First-principles data

Ca1 O2 Rb2 (Ibam)
functional: r²SCAN
computed lowest direct bandgap: 2.91 eV

Cs1 F2 O10 Rb1 Ta4 (I$\bar{4}$m2)
functional: HSE06
computed lowest direct bandgap: 5.45 eV

Ba2 Cd1 O6 Se1 (Fm$\bar{3}$m)
functional: HSE06
computed lowest direct bandgap: 1.65 eV
computed band gap with SOC: 1.65 eV

N2 Sc1 Ta1 (P6$_{3}$/mmc)
functional: HSE06
computed lowest direct bandgap: 0.34 eV
computed band gap with SOC: 0.17 eV

brannerite-type magnesium metavanadate (C2/m)
functional: HSE06
computed lowest direct bandgap: 4.07 eV

Be1 Mg2 Te3 (Cmc2$_{1}$)
functional: HSE06
computed lowest direct bandgap: 3.56 eV
computed band gap with SOC: 3.18 eV

GeO$_{2}$ (germanium(IV) oxide) (I$\bar{4}$3m)
functional: HSE06
computed lowest direct bandgap: 5.87 eV
computed band gap with SOC: 5.83 eV
theoretical density: 2.81 g/cm³
energy relative to competing phases: 26 meV per atom
measured: GeO2 (rutile, P42/mnm): band gap = 4.68 eV (10 K, optical absorption), band gap = 4.6 eV; GeO2 (tetragonal, P42/mnm): density = 6.229 g/cm³

SiC (carborundum) (P6$_{3}$)
functional: HSEsol
computed lowest direct bandgap: 3.27 eV
theoretical density: 3.23 g/cm³
energy relative to competing phases: 40 meV per atom
measured: SiC (6H, P63mc): density = 3.21 g/cm³; SiC (cubic, F-43m): smallest direct gap = 6.0 eV (300 K)